Crystal & Space group & System & Functional & Result & experiment \\
\hline
orthorhombic hafnium digermanide & Cmcm & isolated P solute atom & r2SCAN & P solution energy E_sol -0.17 eV; enthalpy of solution of P at saturation 1.33 eV; lattice volume change per dissolved phosphorus atom -1.3 Å³; excess of the dissolution enthalpy at saturation over its element-referenced value 1.49 eV & - \\
monoclinic ScInSnS3 & P21/m & - & r2SCAN+rVV10 & B0 29 GPa & - \\
cubic Ba2AgSb (321) surface & Fm-3m & - & r2SCAN+rVV10 & surface energy σ 0.62 J m⁻² & - \\
monoclinic Mn2CrSbO6 & P21 & - & r2SCAN+U & maximum on-site magnetic moment 4.07 Bohr magnetons; magnetization 0.00 T; min(E_non-FM) − EFM -47 meV per magnetic atom & Mn2CrSbO6 (P21/c): ordered moment = 4.8 μB (for Mn, 2 K, neutron powder diffraction) \\
rhombohedral Ca2SeS & R3m & - & r2SCAN+rVV10 & ΔEf -2.38 eV/atom & - \\
Mg2SnSe4 & Fd-3m & - & r2SCAN+rVV10 & volume 24.5 Å^3/atom & - \\
CaFe4(AsO4)2(SO4)4 & Fddd & - & HSE06 & calculated electronic band gap 3.19 eV & - \\
orthorhombic ScTi5N4 & Pmmm & isolated Cu solute atom & r2SCAN & Cu solution energy E_sol 2.79 eV; enthalpy of solution of Cu at saturation 2.86 eV; lattice volume change per dissolved copper atom -0.5 Å³; excess of the dissolution enthalpy at saturation over its element-referenced value 0.07 eV & - \\